Computed values

Within DFT (r2SCAN), Al2 O5 Si1 in P2_1/m is found to have a volume of 11 Å³ per atom. Measurements on Al2 O5 Si1 (P-1) find a volume of 9.13 Å³/atom (diffraction). Within DFT (r2SCAN), Co4 Pd1 Sc1 in P6_3mc is found to have a formation energy of -0.2 eV per atom. MnPtBe2 in F-43m was studied in DFT (r2SCAN), where its volume equals 12 Å³ per atom. Within DFT (r2SCAN), VSiO4 in I41/amd is found to have a volume of 10 Å³ per atom. Within r²SCAN+U, Rb2AgMoF6 in Fm-3m (remark: the magnetic order is undecided) is found to have a net magnetic moment of 0.3 μB per atom. Within DFT (r2SCAN), Ag2RaGeS4 in I-42m is found to have a calculated band gap of 1.1 eV. Cu1 P1 Si1 Zr1 in P4/nmm (compare: mixture) was studied in PBEsol against the same mixture, where its energy in PBEsol above the mixture of its competing phases equals -41 meV per atom. Within DFT (r2SCAN), Hg1 O2 Sr1 in R-3 is found to have a density of 7.12 g/cm³, an energy above competing phases of 23 meV/atom and a cohesive energy of 3.81 eV/atom. Ba1 F6 Pb1 in R-3m was studied in hybrid DFT (HSE06), where its volume equals 16 Å³ per atom. Experiment gives it a volume of 15.08 Å³/atom (diffraction). Within DFT (r2SCAN), B2 Pa1 in P6/mmm (without spin polarization) is found to have a density of 11.69 g/cm³, a cohesive energy of 6.94 eV/atom and a states at Fermi level of 0.489 per eV per atom. Within r²SCAN+rVV10, NaLiSiS3 in Pna21 is found to have a net magnetic moment of 0.0 μB per atom. In2 Li1 Ti1 in P4/mmm was studied in DFT (r2SCAN), where its formation energy equals -0.3 eV per atom.